First-principles data

Calculations on the point defect Ge_{C} in 3C-SiC (F-43m) (1 in 16) with vdW-DF-C09 yield a calculated widest gap near the Fermi level of 0.350 eV and a calculated gap between filled and empty levels of 0.350 eV. When undoped SiC (β (cubic, diamond-type), F-43m) is measured, the band gap is 2.2 eV.

With PBE, we obtain for the (11-20) surface of hcp Re (P63/mmc) (5.5 Å film) a density of states within about 0.2 eV of the Fermi level of 0.983 states/eV per atom.

Calculations on a sheet of HfSSe (P21/m) (1 layer) with LDA (remark: doubtful: it includes the strain energy of another functional's geometry) yield a formation energy of -1.5 eV/atom.

With RPBE, we obtain for the point defect Ga_{Al} in Al12Nb (Im-3) (1 in 24) (remark: doubtful: it includes the strain energy of another functional's geometry) a substitution energy of 0.1 eV.

With MACE-MPA-0+D3(BJ) (machine-learned potential), we obtain for rock-salt AgCl (Fm-3m) a volume of 21 Å³/atom. When AgCl (Fm-3m) is measured, the volume is 21.33 Å³/atom (diffraction).

With PBE+D3(BJ), we obtain for In4Si3GeO14 (R-3m) (remark: doubtful: it includes the strain energy of another functional's geometry) an energy of mixing from In2Ge2O7 and In2Si2O7 in the Fd-3m structure of -2.805 meV/atom.

Calculations on the AlGaInP3 (010) surface (Cm) (4.0 Å film) with PBE yield a mean distance to the nearest neighbour of 2.346 Å, a distance between the film's outermost nuclei of 2.453 Å and a shortest distance between two atoms of 2.306 Å.

With PBEsol, we obtain for the point defect Zr_{Sc} (site 2 of 2) in BiSc2LaO6 (R3) (12.5% Zr) a lattice constant a of 5.746 Å, a lattice constant c of 14.03 Å, a mean distance from the doped site to its 6 nearest neighbours of 2.093 Å and a change in volume per atom of 0.056 %.

With revPBE+D3(BJ), we obtain for InAu (P4/mmm) a calculated band gap of 0.0 eV. Experimentally, InAu (phase not stated) has a band gap of 0 eV (a metal, no gap).

With PBE, we obtain for the point defect Ni_{Co} (next to 9 Co and 3 Ru) in Co3Rh2Ru (P3m1) (16.7% Ni) a lattice constant a of 2.650 Å, a lattice constant c of 12.46 Å, a mean distance from the doped site to its 12 nearest neighbours of 2.593 Å and a change in volume per atom of 0.173 %.

With PBE, we obtain for the Ni2B (101) surface (I4/mcm) (6.5 Å film) a density of states within about 0.2 eV of the Fermi level of 0.676 states/eV per atom.

With PBE+D3(BJ), we obtain for the GeSiN2O (010) surface (Cm) (4.5 Å film) (remark: doubtful: it includes the strain energy of another functional's geometry) a surface energy of 2.2 J/m2.